Relaxed structures from a DFT study of W on Hf's site in HfSiO4 (I41/amd)

They can include metastable forms and reference structures, such as a clean host or a free molecule. Learned potentials proposed many of the starting structures, and made any amorphous part.

A periodic cell (Hf15O64Si16W, charge -2, atomic moments summing to 1.9 μB), relaxed in r2SCAN with forces of up to 0.21 eV/Å left:
96
Lattice="6.5812 -6.5812 5.9708 6.5812 6.5812 5.9708 -6.5812 -6.5812 5.9708" pbc="T T T"
O -1.201 -1.661 2.674
O 1.239 -1.659 2.664
Si 0.025 -1.658 3.742
Hf 3.309 1.647 3.744
O 3.3 -2.878 4.145
O 3.302 -0.438 4.145
O 0.025 -2.884 4.803
O 0.024 -0.434 4.804
Hf 0.016 -4.967 5.232
Si 3.31 -1.658 5.23
O -4.49 -4.936 5.642
O 4.502 -4.988 5.656
O -2.061 -4.935 5.654
O 2.08 -4.948 5.655
O 2.079 1.628 5.656
O 4.501 1.676 5.657
W 6.658 -1.659 6.186
O 2.083 -1.658 6.293
O 4.512 -1.661 6.311
Si 3.296 -4.954 6.733
Si -3.283 -4.937 6.73
Hf 0.028 -1.659 6.728
Si 3.295 1.636 6.734
Hf 6.604 4.926 6.751
O 0.039 -3.725 7.117
O 6.631 -3.711 7.093
O 6.63 0.394 7.092
O 6.589 -6.158 7.176
O 0 -6.149 7.167
O 6.59 2.843 7.176
O -3.274 -6.161 7.8
O 3.29 -6.165 7.819
O -3.29 -3.731 7.813
O 3.299 -3.74 7.812
O 3.303 0.42 7.81
O 3.287 2.847 7.821
Hf -3.237 -8.242 8.225
Hf 3.295 -8.239 8.234
Si 0.003 -4.915 8.224
Si 6.602 -4.884 8.205
Hf 3.377 -1.661 8.218
Si 6.602 1.568 8.204
O -1.181 -8.24 8.599
O 1.233 -8.237 8.639
O -1.197 -1.659 8.635
O 1.24 -1.658 8.637
O 7.913 -1.658 8.841
O 5.268 -1.66 8.851
O 1.227 -4.915 9.294
O 5.379 -4.907 9.294
O 7.812 -4.912 9.304
O -1.238 -4.796 9.253
O 5.377 1.59 9.293
O 7.811 1.595 9.303
Hf 3.299 -4.938 9.719
Si 0.019 -1.659 9.712
Si 6.595 -1.66 9.735
Hf 3.298 1.621 9.717
Hf 9.892 1.618 9.712
Si 0.037 -8.24 9.777
O 3.309 -9.458 10.129
O 3.31 -7.022 10.129
O 3.242 -2.891 10.157
O 9.929 -2.885 10.165
O 3.244 -0.426 10.157
O 9.93 -0.433 10.167
O -0.299 -9.69 10.569
O -0.309 -6.792 10.57
O 0.019 -2.86 10.812
O 0.017 -0.458 10.813
O 6.595 -0.442 10.849
O 6.597 -2.877 10.85
Hf -0.002 -11.555 11.22
Si 3.331 -8.24 11.213
Hf -0.001 -4.928 11.22
Hf 6.594 -4.932 11.204
Si 3.285 -1.659 11.208
Si 9.896 -1.66 11.224
O 2.091 -4.965 11.615
O 4.521 -4.964 11.625
O 2.176 -8.241 12.343
O 4.572 -8.242 12.259
O 2.085 -1.657 12.306
O 4.51 -1.658 12.278
O 8.679 -1.659 12.304
O 11.105 -1.661 12.315
Si 3.299 -4.962 12.701
Hf 6.586 -1.66 12.731
O 6.621 -6.174 13.088
O 6.586 -3.749 13.139
O 3.29 -6.171 13.783
O 3.304 -3.738 13.771
Hf 3.249 -8.241 14.217
Si 6.585 -4.984 14.195
O 5.343 -5.103 15.224
O 7.809 -4.99 15.264

A periodic cell (Hf15O64Si16W, charge -3, atomic moments summing to 1 μB), relaxed in r2SCAN with forces of up to 0.38 eV/Å left:
96
Lattice="6.5812 -6.5812 5.9708 6.5812 6.5812 5.9708 -6.5812 -6.5812 5.9708" pbc="T T T"
O -1.215 -1.674 2.677
O 1.236 -1.672 2.678
Si 0.011 -1.681 3.746
Hf 3.326 1.67 3.737
O 3.297 -2.883 4.16
O 3.33 -0.439 4.162
O 0.012 -2.919 4.796
O 0.01 -0.457 4.804
Si 3.299 -1.662 5.248
Hf 0.013 -4.994 5.283
O -4.483 -4.986 5.645
O 4.509 -4.973 5.644
O -2.069 -4.935 5.639
O 2.092 -4.943 5.642
O 4.523 1.631 5.638
O 2.092 1.616 5.651
O 2.042 -1.674 6.28
W 6.592 -1.678 6.277
O 4.438 -1.685 6.388
Si -3.279 -4.944 6.728
Si 3.305 -4.945 6.728
Si 3.309 1.619 6.724
Hf 0.012 -1.75 6.752
Hf 6.593 4.932 6.766
O 6.591 0.373 6.955
O -0.001 -6.169 7.147
O 0.017 -3.813 7.127
O 6.596 -3.74 7.077
O 6.591 -6.176 7.186
O 6.595 2.824 7.171
O -3.22 -6.153 7.82
O 3.266 -6.157 7.817
O -3.351 -3.73 7.795
O 3.362 -3.731 7.798
O 3.299 0.408 7.801
O 3.307 2.838 7.801
Hf -3.217 -8.247 8.244
Hf 3.24 -8.245 8.244
Si 6.595 -4.9 8.203
Hf 3.365 -1.67 8.234
Si 6.593 1.52 8.152
Si -0.003 -5.043 8.361
O -1.2 -8.316 8.647
O -1.213 -1.659 8.648
O 1.233 -1.667 8.647
O 1.22 -8.272 8.654
O 5.294 -1.645 8.819
O 7.886 -1.637 8.814
O 1.317 -4.559 9.248
O -1.296 -4.485 9.243
O 5.377 1.529 9.248
O 7.809 1.528 9.249
O 5.38 -4.92 9.296
O 7.811 -4.925 9.294
O -0.059 -6.336 9.696
Hf 3.286 -4.915 9.706
Si 0.011 -1.648 9.716
Hf 3.303 1.613 9.706
Hf 9.883 1.614 9.707
Si 6.592 -1.668 9.753
Si 0.003 -8.023 9.887
O 3.3 -9.464 10.129
O 3.283 -7.02 10.135
O 3.304 -2.876 10.175
O 9.866 -2.873 10.174
O 3.268 -0.428 10.164
O 9.918 -0.424 10.167
O 0.031 -9.641 10.623
O 6.596 -2.9 10.844
O 0.01 -0.446 10.809
O 0.023 -2.815 10.864
O 6.592 -0.461 10.865
Hf 0.013 -4.846 11.136
Hf 0.013 -11.524 11.206
Si 3.305 -8.245 11.219
Hf 6.596 -4.963 11.208
Si 3.301 -1.648 11.229
Si 9.882 -1.647 11.229
O 2.082 -4.956 11.61
O 4.516 -4.96 11.624
O 4.561 -8.261 12.252
O 4.516 -1.659 12.308
O 8.67 -1.653 12.313
O 11.096 -1.654 12.309
O 2.091 -1.645 12.314
O 2.165 -8.264 12.358
Si 3.296 -4.964 12.695
Hf 6.592 -1.687 12.789
O 6.593 -6.21 13.095
O 6.602 -3.787 13.122
O 3.308 -6.174 13.773
O 3.29 -3.745 13.772
Hf 3.235 -8.251 14.207
Si 6.595 -5.009 14.19
O 5.358 -5.033 15.239
O 7.83 -5.041 15.241

A periodic cell (Hf15O64Si16W, charge -4), relaxed in r2SCAN with forces of up to 0.52 eV/Å left:
96
Lattice="6.5812 -6.5812 5.9708 6.5812 6.5812 5.9708 -6.5812 -6.5812 5.9708" pbc="T T T"
O -1.207 -1.674 2.685
O 1.271 -1.675 2.685
Si 0.032 -1.666 3.73
Hf 3.361 1.69 3.716
O 3.345 -0.418 4.115
O 3.353 -2.858 4.156
O 0.032 -2.883 4.807
O 0.032 -0.453 4.813
Si 3.343 -1.619 5.213
Hf 0.033 -4.961 5.272
O -4.467 -4.98 5.617
O 4.53 -4.974 5.621
O -2.063 -4.9 5.64
O 2.124 -4.906 5.641
O 4.547 1.592 5.632
O 2.112 1.64 5.655
W 6.617 -1.366 6.058
O 2.112 -1.648 6.275
O 4.539 -1.582 6.308
Si -3.278 -4.92 6.714
Si 3.338 -4.922 6.716
Hf 0.033 -1.72 6.74
Si 3.338 1.63 6.713
Hf 6.612 4.867 6.691
O 0.028 -6.128 7.045
O 0.04 -3.77 7.101
O 6.612 -3.844 7.111
O 6.614 -6.265 7.192
O 6.615 0.383 7.197
O 6.613 2.864 7.223
O -3.232 -6.137 7.787
O 3.3 -6.14 7.788
O -3.397 -3.688 7.751
O 3.441 -3.692 7.758
O 3.333 0.427 7.803
O 3.35 2.855 7.784
Hf -3.216 -8.228 8.208
Hf 3.28 -8.228 8.208
Si 6.612 -4.994 8.213
Hf 3.388 -1.649 8.216
Si 6.613 1.625 8.242
Si 0.018 -5.019 8.313
O -1.185 -8.34 8.576
O 1.245 -8.306 8.581
O 1.25 -1.655 8.617
O -1.188 -1.649 8.616
O 5.295 -1.648 8.799
O 7.928 -1.645 8.797
O -1.337 -4.52 9.134
O 1.382 -4.577 9.159
O 5.398 -4.975 9.31
O 7.827 -4.974 9.309
O 5.385 1.616 9.311
O 7.841 1.617 9.312
O -0.03 -6.341 9.429
Hf 3.284 -4.896 9.688
Si 0.03 -1.664 9.715
Si 6.612 -1.661 9.696
Hf 3.31 1.643 9.704
Hf 9.918 1.644 9.71
Si 0.025 -7.98 9.762
O 3.289 -9.439 10.124
O 3.309 -7.001 10.089
O 3.314 -2.859 10.149
O 9.902 -2.857 10.149
O 3.276 -0.41 10.14
O 9.948 -0.408 10.141
O 0.038 -9.568 10.687
O 6.612 -2.886 10.801
O 0.033 -2.818 10.844
O 0.031 -0.409 10.759
O 6.612 -0.447 10.801
Si 3.305 -8.201 11.184
Hf 0.034 -5.306 11.202
Hf 6.616 -4.955 11.196
Si 3.313 -1.633 11.199
Si 9.909 -1.631 11.199
Hf 0.031 -11.491 11.252
O 2.104 -4.99 11.606
O 4.537 -4.94 11.627
O 4.535 -8.233 12.247
O 2.11 -8.157 12.278
O 2.122 -1.636 12.3
O 4.537 -1.636 12.262
O 8.688 -1.636 12.264
O 11.102 -1.637 12.298
Si 3.311 -4.952 12.686
Hf 6.613 -1.665 12.711
O 6.614 -6.182 13.097
O 6.619 -3.765 13.081
O 3.315 -6.153 13.777
O 3.294 -3.728 13.758
Hf 3.255 -8.23 14.189
Si 6.615 -4.963 14.179
O 5.376 -4.963 15.221
O 7.853 -4.966 15.221

A periodic cell (Hf15O64Si16W, charge -4, atomic moments summing to 1.7 μB), relaxed in r2SCAN with forces of up to 0.39 eV/Å left:
96
Lattice="6.5812 -6.5812 5.9708 6.5812 6.5812 5.9708 -6.5812 -6.5812 5.9708" pbc="T T T"
O -1.211 -1.67 2.687
O 1.272 -1.67 2.687
Si 0.031 -1.663 3.73
Hf 3.36 1.687 3.717
O 3.348 -0.422 4.115
O 3.344 -2.861 4.154
O 0.032 -2.877 4.813
O 0.031 -0.446 4.804
Si 3.335 -1.624 5.215
Hf 0.033 -4.956 5.285
O -4.467 -4.985 5.611
O 4.533 -4.968 5.618
O -2.062 -4.905 5.65
O 2.126 -4.918 5.648
O 4.551 1.588 5.629
O 2.115 1.636 5.653
W 6.614 -1.371 6.098
O 2.102 -1.648 6.272
O 4.528 -1.573 6.305
Si -3.283 -4.921 6.715
Si 3.343 -4.923 6.717
Hf 0.033 -1.727 6.741
Si 3.342 1.63 6.712
Hf 6.611 4.885 6.691
O 0.023 -6.146 7.067
O 0.048 -3.783 7.115
O 6.619 -3.831 7.095
O 6.612 -6.258 7.197
O 6.608 0.428 7.223
O 6.615 2.892 7.231
O -3.24 -6.139 7.789
O 3.315 -6.142 7.79
O -3.406 -3.688 7.75
O 3.434 -3.691 7.76
O 3.338 0.431 7.806
O 3.353 2.859 7.777
Hf -3.225 -8.229 8.206
Hf 3.285 -8.228 8.206
Si 6.613 -4.98 8.204
Hf 3.384 -1.642 8.209
Si 0.007 -5.043 8.333
Si 6.612 1.654 8.257
O -1.189 -8.361 8.57
O 1.244 -8.294 8.58
O 1.251 -1.656 8.617
O -1.187 -1.648 8.616
O 5.296 -1.653 8.79
O 7.93 -1.642 8.792
O -1.346 -4.516 9.125
O 1.377 -4.615 9.171
O 5.4 -4.96 9.305
O 7.826 -4.965 9.306
O 5.387 1.647 9.331
O 7.841 1.644 9.328
O -0.071 -6.368 9.487
Si 0.013 -8.043 9.743
Hf 3.29 -4.901 9.688
Si 0.031 -1.662 9.714
Si 6.613 -1.655 9.69
Hf 3.313 1.643 9.703
Hf 9.916 1.644 9.709
O 3.293 -9.441 10.12
O 3.305 -7.003 10.093
O 3.31 -2.863 10.147
O 9.901 -2.858 10.148
O 3.282 -0.412 10.134
O 9.947 -0.408 10.139
O 0.063 -9.604 10.601
O 6.614 -2.88 10.798
O 0.038 -2.815 10.844
O 0.031 -0.407 10.759
O 6.61 -0.443 10.797
Hf 0.032 -11.487 11.226
Si 3.31 -8.21 11.187
Hf 0.044 -5.27 11.243
Hf 6.619 -4.956 11.194
Si 3.314 -1.634 11.194
Si 9.909 -1.632 11.196
O 2.109 -4.988 11.61
O 4.541 -4.941 11.626
O 4.543 -8.24 12.245
O 2.116 -8.155 12.276
O 2.123 -1.63 12.298
O 4.537 -1.637 12.256
O 8.687 -1.634 12.261
O 11.102 -1.633 12.296
Si 3.317 -4.951 12.688
Hf 6.612 -1.669 12.697
O 6.613 -6.189 13.088
O 6.626 -3.766 13.08
O 3.317 -6.151 13.779
O 3.293 -3.725 13.755
Hf 3.26 -8.227 14.183
Si 6.617 -4.973 14.172
O 5.373 -4.979 15.208
O 7.861 -4.991 15.205

A periodic cell (Hf15O64Si16W, charge -2, atomic moments summing to 1.9 μB), relaxed in r2SCAN with forces of up to 0.34 eV/Å left:
96
Lattice="6.5812 -6.5812 5.9708 6.5812 6.5812 5.9708 -6.5812 -6.5812 5.9708" pbc="T T T"
O -1.193 -1.652 2.655
O 1.251 -1.652 2.653
Si 0.029 -1.665 3.728
Hf 3.334 1.68 3.712
O 3.296 -2.871 4.138
O 3.34 -0.426 4.143
O 0.03 -2.901 4.783
O 0.031 -0.447 4.797
Si 3.302 -1.651 5.219
Hf 0.029 -4.978 5.264
O -4.473 -4.968 5.623
O 4.535 -4.96 5.622
O -2.052 -4.93 5.622
O 2.113 -4.931 5.619
O 2.106 1.637 5.627
O 4.539 1.641 5.617
O 2.08 -1.658 6.287
O 4.49 -1.666 6.32
W 6.6 -1.689 6.371
Si -3.265 -4.931 6.707
Si 3.326 -4.929 6.706
Hf 0.027 -1.731 6.729
Si 3.324 1.634 6.701
Hf 6.612 4.942 6.744
O 6.609 0.392 6.946
O 0.033 -6.168 7.142
O 6.613 -6.151 7.141
O 0.03 -3.797 7.108
O 6.606 -3.724 7.052
O 6.612 2.838 7.152
O -3.219 -6.141 7.798
O 3.276 -6.139 7.798
O -3.332 -3.706 7.767
O 3.396 -3.707 7.768
O 3.316 0.419 7.778
O 3.33 2.85 7.783
Si 6.611 1.54 8.144
Hf -3.216 -8.232 8.22
Hf 3.273 -8.232 8.223
Si 6.611 -4.894 8.182
Hf 3.375 -1.652 8.215
Si 0.035 -5.024 8.332
O 1.251 -8.294 8.644
O -1.187 -1.654 8.627
O 1.256 -1.652 8.632
O -1.194 -8.295 8.656
O 5.362 -1.609 8.71
O 7.904 -1.621 8.764
O -1.271 -4.543 9.228
O 1.334 -4.525 9.227
O 5.393 1.547 9.236
O 7.828 1.542 9.237
O 5.396 -4.918 9.267
O 7.825 -4.908 9.268
O 0.047 -6.361 9.742
Hf 3.307 -4.902 9.687
Si 0.033 -1.638 9.698
Si 6.616 -1.647 9.72
Hf 3.326 1.63 9.688
Hf 9.897 1.63 9.683
Si 0.03 -8.038 9.829
O 3.334 -9.453 10.111
O 3.293 -7.008 10.113
O 3.358 -2.852 10.137
O 9.895 -2.855 10.143
O 3.305 -0.419 10.132
O 9.941 -0.416 10.137
O 0.057 -9.551 10.657
O 6.598 -2.88 10.805
O 0.026 -2.803 10.844
O 0.028 -0.426 10.78
O 6.604 -0.449 10.839
Hf 0.031 -4.834 11.132
Hf 0.033 -11.525 11.173
Si 3.325 -8.233 11.193
Hf 6.609 -4.946 11.181
Si 3.329 -1.635 11.206
Si 9.901 -1.634 11.206
O 2.101 -4.936 11.589
O 4.534 -4.947 11.599
O 2.136 -8.241 12.295
O 4.554 -8.24 12.253
O 2.109 -1.639 12.28
O 4.536 -1.641 12.298
O 8.685 -1.644 12.289
O 11.114 -1.636 12.291
Si 3.316 -4.947 12.673
Hf 6.611 -1.674 12.76
O 6.609 -6.193 13.084
O 6.614 -3.766 13.092
O 3.328 -6.162 13.751
O 3.311 -3.73 13.753
Hf 3.273 -8.234 14.184
Si 6.612 -4.981 14.167
O 5.386 -4.986 15.235
O 7.841 -4.998 15.231

A periodic cell (Hf15O64Si16W, charge -3, atomic moments summing to 0.9 μB), relaxed in r2SCAN with forces of up to 0.42 eV/Å left:
96
Lattice="6.5812 -6.5812 5.9708 6.5812 6.5812 5.9708 -6.5812 -6.5812 5.9708" pbc="T T T"
O -1.198 -1.664 2.672
O 1.261 -1.663 2.672
Si 0.032 -1.666 3.734
Hf 3.344 1.687 3.714
O 3.332 -2.862 4.146
O 3.346 -0.42 4.125
O 0.032 -2.892 4.799
O 0.031 -0.45 4.808
Si 3.324 -1.632 5.215
Hf 0.032 -4.973 5.268
O -4.469 -4.979 5.622
O 4.532 -4.971 5.624
O -2.057 -4.912 5.63
O 2.119 -4.918 5.631
O 2.117 1.634 5.641
O 4.552 1.618 5.626
W 6.615 -1.495 6.147
O 2.096 -1.655 6.278
O 4.518 -1.607 6.311
Si -3.27 -4.924 6.71
Si 3.332 -4.925 6.711
Hf 0.032 -1.731 6.741
Si 3.336 1.631 6.71
Hf 6.612 4.912 6.732
O 0.026 -6.148 7.084
O 0.036 -3.79 7.106
O 6.613 -3.788 7.088
O 6.614 0.411 7.065
O 6.614 -6.213 7.177
O 6.612 2.86 7.186
O -3.215 -6.136 7.795
O 3.288 -6.139 7.794
O -3.364 -3.699 7.762
O 3.414 -3.701 7.766
O 3.329 0.423 7.792
O 3.341 2.853 7.783
Hf -3.215 -8.231 8.211
Hf 3.279 -8.229 8.21
Si 6.613 -4.939 8.2
Hf 3.389 -1.65 8.217
Si 6.613 1.594 8.196
Si 0.019 -5.031 8.322
O -1.184 -8.322 8.595
O 1.246 -8.29 8.599
O -1.19 -1.661 8.627
O 1.252 -1.668 8.629
O 5.302 -1.639 8.797
O 7.922 -1.634 8.797
O 1.35 -4.552 9.208
O -1.297 -4.501 9.196
O 5.399 -4.948 9.297
O 7.828 -4.948 9.296
O 5.391 1.588 9.278
O 7.834 1.59 9.277
O -0.02 -6.33 9.549
Hf 3.303 -4.898 9.684
Si 0.031 -1.676 9.709
Si 6.612 -1.66 9.708
Hf 3.317 1.635 9.698
Hf 9.909 1.636 9.701
Si 0.026 -8.002 9.769
O 3.306 -9.443 10.115
O 3.305 -7.001 10.097
O 3.276 -0.414 10.138
O 9.949 -0.411 10.141
O 3.318 -2.862 10.151
O 9.898 -2.86 10.151
O 0.043 -9.584 10.655
O 0.036 -2.854 10.846
O 6.612 -2.888 10.809
O 0.03 -0.454 10.787
O 6.611 -0.45 10.819
Hf 0.032 -4.976 11.129
Hf 0.031 -11.51 11.224
Si 3.321 -8.214 11.186
Hf 6.615 -4.955 11.195
Si 3.315 -1.634 11.201
Si 9.908 -1.633 11.202
O 2.094 -4.964 11.598
O 4.529 -4.946 11.613
O 4.549 -8.241 12.249
O 2.129 -8.184 12.282
O 2.114 -1.64 12.296
O 4.534 -1.639 12.273
O 8.691 -1.637 12.275
O 11.111 -1.643 12.294
Si 3.31 -4.951 12.682
Hf 6.612 -1.673 12.718
O 6.613 -6.193 13.092
O 6.619 -3.771 13.091
O 3.318 -6.157 13.765
O 3.301 -3.729 13.755
Hf 3.254 -8.231 14.19
Si 6.614 -4.98 14.178
O 5.38 -4.99 15.23
O 7.848 -4.995 15.23

A periodic cell (Hf15O64Si16W, charge -1, atomic moments summing to 2.8 μB), relaxed in r2SCAN with forces of up to 0.18 eV/Å left:
96
Lattice="6.5812 -6.5812 5.9708 6.5812 6.5812 5.9708 -6.5812 -6.5812 5.9708" pbc="T T T"
O -1.219 -1.644 2.661
O 1.22 -1.644 2.661
Si 0 -1.641 3.733
Hf 3.284 1.649 3.727
O 3.295 -0.427 4.149
O 3.322 -2.857 4.151
O 0 -2.861 4.808
O 0 -0.418 4.796
Hf 0 -4.942 5.223
Si 3.298 -1.64 5.24
O -4.498 -4.943 5.631
O -2.071 -4.932 5.64
O 2.072 -4.932 5.639
O 4.499 -4.943 5.63
O 2.076 1.642 5.638
O 4.507 1.645 5.635
O 2.056 -1.652 6.29
O 4.465 -1.617 6.368
Si -3.29 -4.935 6.717
Si 3.291 -4.934 6.716
Hf 0 -1.644 6.718
W 6.582 -1.529 6.661
Si 3.294 1.643 6.718
Hf 6.583 4.958 6.722
O 6.581 -3.709 7.045
O 0 -6.143 7.121
O 0.001 -3.719 7.137
O 6.582 0.509 7.075
O 6.581 2.901 7.14
O 6.581 -6.142 7.151
O -3.298 -6.153 7.795
O 3.298 -6.152 7.795
O -3.272 -3.725 7.802
O 3.273 -3.726 7.802
O 3.3 0.433 7.801
O 3.288 2.864 7.796
Hf -3.287 -8.223 8.209
Hf 3.287 -8.223 8.212
Si 0 -4.94 8.208
Si 6.582 -4.876 8.179
Hf 3.314 -1.646 8.224
Si 6.582 1.673 8.205
O -1.222 -8.183 8.584
O 1.222 -8.182 8.583
O -1.216 -1.644 8.622
O 1.216 -1.643 8.621
O 5.305 -1.685 8.765
O 7.858 -1.686 8.766
O -1.214 -4.953 9.29
O 1.215 -4.953 9.289
O 5.368 -4.889 9.276
O 7.795 -4.889 9.277
O 5.365 1.649 9.285
O 7.798 1.649 9.286
Si 0 -8.276 9.658
Hf 3.297 -4.932 9.702
Si 0 -1.652 9.7
Si 6.581 -1.659 9.737
Hf 3.28 1.638 9.705
Hf 9.883 1.639 9.701
O 3.26 -9.438 10.121
O 3.288 -7.007 10.12
O 3.24 -2.876 10.137
O 9.924 -2.875 10.137
O 3.269 -0.425 10.131
O 9.894 -0.426 10.131
O 0.001 -9.621 10.503
O 0 -7.072 10.757
O -0.001 -2.875 10.773
O 6.581 -2.865 10.842
O 0 -0.45 10.797
O 6.582 -0.425 10.808
Hf 0.002 -11.517 11.184
Si 3.284 -8.221 11.211
Hf 0.003 -4.939 11.19
Hf 6.581 -4.927 11.192
Si 3.277 -1.648 11.198
Si 9.886 -1.648 11.198
O 2.075 -4.936 11.607
O 4.506 -4.939 11.61
O 2.116 -8.199 12.337
O 4.526 -8.234 12.259
O 2.069 -1.641 12.286
O 4.499 -1.649 12.268
O 8.665 -1.649 12.268
O 11.094 -1.64 12.287
Si 3.288 -4.938 12.69
Hf 6.581 -1.644 12.684
O 6.582 -6.157 13.069
O 6.583 -3.724 13.136
O 3.282 -6.149 13.772
O 3.294 -3.717 13.766
Hf 3.266 -8.227 14.191
Si 6.582 -4.968 14.181
O 5.348 -5.038 15.231
O 7.816 -5.039 15.231
